Calculated properties

- double perovskite Ba<sub>2</sub>GdNbO<sub>6</sub> (space group No. 87): PBEsol net moment 0.70 μB/atom
- ZnTe: r2SCAN+rVV10 highest phonon at Γ with LO-TO splitting 208 cm⁻¹, LO phonon at Γ 208 cm⁻¹; vs experimental value: zone-centre LO phonon = 208 cm⁻¹ (zincblende)
- hexagonal Ni<sub>2</sub>P: MS2 volume 10.8 Å³/atom; vs experimental value: volume = 11.17 Å³/atom (diffraction)
- 413 MAX phase AlTi<sub>4</sub>N<sub>3</sub>: MS2 energy of formation -1.57 eV/atom
- alpha′-NaV<sub>2</sub>O<sub>5</sub>: HSEsol spin moment of V 0.38 μB
- filled skutterudite Ru4CeSb12: RPBE elastic constant C33 183 GPa, elastic constant C44 43.8 GPa, elastic constant C66 43.8 GPa
- beta-NaFeO<sub>2</sub>: PBE lattice constant a 5.729 Å, lattice constant b 7.072 Å, lattice constant c 5.459 Å; vs experimental value: a = 5.672, b = 7.136, c = 5.377 Å (diffraction, on the paper's own axes)
- Eu<sub>2</sub>O<sub>2</sub>(SO<sub>4</sub>) (space group No. 15): PBEsol longitudinal speed of sound 5.14 km/s, transverse speed of sound 2.58 km/s, Debye temperature 373 K; vs experimental value: Debye temperature = 360 K (powder, calorimetric, common value for Y, La and Eu compounds, +/-50 K, heat-pulse calorimetry)
- cubic VO: optB88-vdW energy of formation -1.96 eV/atom; vs experimental value: formation enthalpy = -431.8 kJ/mol (face-centred cubic, 298 K)
- Ti<sub>2</sub>SnC MAX phase: revPBE bulk modulus 129 GPa; vs experimental value: bulk modulus = 152 GPa (211 MAX phase, hexagonal, powder, 300 K, high-pressure synchrotron XRD in DAC)
- TmAu3 (space group Pmmn): r2SCAN0 lattice constant a 4.954 Å, lattice constant b 6.079 Å, lattice constant c 5.047 Å; vs experimental value: a = 5.068, b = 6.03, c = 4.93 Å (diffraction, on the paper's own axes)
- monazite CePO<sub>4</sub>: BLYP net moment 0.17 μB/atom
- Zn<sub>3</sub>In<sub>2</sub>S<sub>6</sub> (space group No. 156): PBEsol energy of formation -0.65 eV/atom
- Sc5Sn3 (space group P63/mcm): revPBE volume 24.1 Å³/atom; vs experimental value: volume = 22.85 Å³/atom (diffraction)
- TlBiTe<sub>2</sub> (space group No. 166), using the r2SCAN-rVV10 relaxed structure: QSGW theoretical band gap 0.80 eV
- rock-salt EuS: LDA TO phonon at Γ 236 cm⁻¹; vs experimental value: zone-centre TO phonon = 186.5 cm⁻¹ (cubic, 2 K, IR measurement)
- CuAl2-type FeGe<sub>2</sub>: PET-OMATPES (a learned potential that was trained on r2SCAN), at its own relaxed structure and not DFT's volume 14.3 Å³/atom
- alpha-KNO<sub>3</sub> (space group No. 62): r2SCAN0 theoretical least direct gap 6.26 eV
- Zn2Te3O8 (space group C2/c): RPBE (remark: it relaxed far from the starting structure) energy of formation -1.02 eV/atom; vs experimental value: formation enthalpy = -1722 kJ/mol, or -1.373 eV/atom (powder, 298.15 K, acid-solution calorimetry in 5 N HCl)
- Sm<sub>2</sub>Mn<sub>3</sub>Sb<sub>4</sub>S<sub>12</sub> (space group No. 12), r²SCAN-relaxed geometry: PBE0 (remark: 4f levels left out) theoretical least direct gap 2.67 eV; vs experimental value: optical gap = 1.5 eV
- pyrite-type MnSe2 (space group Pa-3): HSE06+D3 (remark: D3 may have made this false; in its own antiferromagnetic order) net moment 0.00 μB/atom; vs experimental value: MnSe2 (P-3m1): saturation moment per atom = 1.3 μB (monolayer, film, approximate, MBE-grown on GaSe-seeded GaAs)
- Ba<sub>3</sub>MgSb<sub>2</sub>O<sub>9</sub> (space group No. 194): RPBE theoretical least direct gap 2.62 eV
- La<sub>2</sub>MgTiO<sub>6</sub> (space group No. 14), r²SCAN-relaxed geometry: DD-RSH-CAM with spin-orbit coupling theoretical band gap 6.21 eV
- Li2GeO3 (space group Cmc21): r2SCAN+D4 volume 10.4 Å³/atom; vs experimental value: volume = 10.66 Å³/atom (diffraction)
- Rb<sub>4</sub>Ge(P<sub>2</sub>Se<sub>6</sub>)<sub>2</sub> (space group No. 29): HSEsol theoretical least direct gap 2.41 eV
- eulytite (Bi<sub>4</sub>Si<sub>3</sub>O<sub>12</sub>): PBE0 bulk modulus 57 GPa
- Ru: BLYP longitudinal speed of sound 6.48 km/s, transverse speed of sound 3.75 km/s, Debye temperature 509 K; vs experimental value: longitudinal speed of sound = 6530 m/s, or 6.53 km/s, transverse speed of sound = 3740 m/s (hcp), Debye temperature = 600 K (hexagonal)
- alpha-NbO2 (space group I41/a): revPBE static permittivity 36.0; vs experimental value: static permittivity = 17.5 (low-temperature tetragonal, along c, 298 K, IR reflectance oscillator fit)
- hcp Zn (space group No. 194): PET-OMat, harmonic, on a structure that the potential relaxed and DFT didn't (remark: the same as without the splitting, since it has no polar mode) highest phonon at Γ with LO-TO splitting 170 cm⁻¹
- TiOBr (space group No. 59): optB86b-vdW spin moment of Ti 0.00 μB
- monoclinic CrS: B3LYP volume 18.8 Å³/atom; vs experimental value: CrS (P63/mmc): volume = 14.81 Å³/atom (diffraction)
- KNb<sub>3</sub>O<sub>8</sub> (space group No. 63): PBE energy of formation -2.64 eV/atom